Simulation summary

Task: estimate the PBEsol result for Li4BN2Cl (P4/mmm).
Answer: lowest optical-branch frequency at the BZ center (negative for an imaginary mode) 163.1 cm-1, ε∞ (isotropic average) 2.506, orientationally averaged refractive index in the long-wavelength limit 1.583 and ne − no -0.118

Q: What does GFN1-xTB (tight binding) give for Ga4Al2P5As (Pmm2) (-1.5% uniaxial strain along [010], other dimensions held)?
A: The strain energy per atom is 1.950 meV atom⁻¹ and the tension-positive uniaxial stress is -1.899 GPa.

Q: What does r2SCAN give for rock-salt GaAs (Fm3̄m, cubic)?
A: The mean atomic volume is 18.9 Å3/atom.
Measurements on GaAs (F-43m) find a volume of 22.59 Å³/atom (diffraction).

Q: What does PBEsol give for Ba2ZrTiO6 (Fm-3m)?
A: The density ρ is 6.272 g cm⁻³, the average nearest-neighbor distance is 2.169 Å, the unit-cell parameter a is 8.142 Å and the minimum distance from Ti to any other atom is 1.976 Å.